formula; space group; method; V/N [Å3/atom]; experimental value
Re2Al; No. 139; PBE0; 14; -
CuSiO3·H2O dioptase; -; BEEF-vdW; 10; volume 9.99 Å³/atom (diffraction)
A15 Cr3Ir; -; r2SCAN+D3; 13; volume 12.71 Å³/atom (diffraction)
ZnTe; -; revTPSS; 29; volume 28.22 Å³/atom (diffraction)